trigonal CdS2SeZn2 [P3m1] by DFT (PBEsol) → electron effective mass m* 0.12 mₑ
trigonal Ge2PbSi [P3m1], +1.2% [11-20]/[1-100] shear strain by r²SCAN+rVV10 (remark: doubtful: it includes the strain energy of another functional's geometry) → ΔE vs. the undeformed cell 0.410 meV/atom
rhombohedral CN3Ta4 [R-3m], pressurized to 2.5 GPa by DFT (PBEsol) → (V − V_0)/V_0 -0.757 %
α-NaOH [Cmcm], +3% biaxial strain in the (001) plane by DFT (r2SCAN) → volume per atom 10.9 Å3/atom [experimental value: unstrained NaOH (P21/m): volume 10.98 Å³/atom (diffraction)]
monoclinic PtS4Ti [P2/m] by r²SCAN+D3(BJ) → formation energy per atom -0.97 eV atom⁻¹
FeCoNi2 [Pmm2] by WC → magnetic moment per atom 1.40 μ_B/atom
GeSi4C5 [R3m], on the lattice of SnSi4C5 by HSE06+D3(BJ)-ATM → theoretical band-gap energy 2.10 eV
Au2Pb [Fd-3m], +0.8% biaxial strain in the (001) plane by DFT (r2SCAN) (remark: doubtful: the k-mesh, or the interpolation on it, may be too coarse) → volume per atom 21.8 Å3/atom [experimental value: unstrained Au2Pb (Fd-3m): volume 20.75 Å³/atom (diffraction)]
tetragonal CGeSn2 [P-4m2], pressurized to 3 GPa by DFT (r2SCAN) (remark: without LO-TO splitting) → highest-frequency Γ mode without LO–TO splitting 499 cm^-1
orthorhombic Fe2NiPt [Pmm2], -1.5% (010) biaxial strain by CHGNet 0.3.0 (machine-learned potential) → volume per atom 12.3 Å3/atom
monoclinic MoW3 [P2/m], +1.5% [001]/[010] shear strain by DFT (PBE) (remark: doubtful: the differences between the cells may be largely numerical noise or rounding) → density of states N(E) averaged over approximately E_F ± 0.2 eV 0.471 states/eV per atom, average Fermi velocity 7.536 10⁵ m/s
trigonal Cd2STe [P3m1], under uniaxial strain of +1% in the [11-20] direction by hybrid DFT (HSE06) → theoretical band-gap energy 0.81 eV
orthorhombic Pb2SSe [Pmmn], in the Sn2SSe lattice by B3PW91 → theoretical band-gap energy 1.15 eV [experimental value: unstrained PbS0.5Se0.5 (alloy, Fm-3m): band gap 0.33 eV (300 K)]
MoTe4W, sheet, +1.6% in-plane biaxial strain by PW91 (remark: doubtful: the k-points may have missed a band edge, or a crossing of bands) → CBM depth below vacuum 4.00 eV
Fe [I4/mmm] by DFT (r2SCAN) → density of states N(E) averaged over approximately E_F ± 0.4 eV 1.115 states/eV per atom, maximum local spin moment 2.163 μ_B [experimental value: Fe (fcc, Fm-3m): ordered moment 0.7 μB (for Fe, metastable fcc phase)]
Mn2HfSnO6 [R3] by DFT (PBE) → volume per atom 12.1 Å3/atom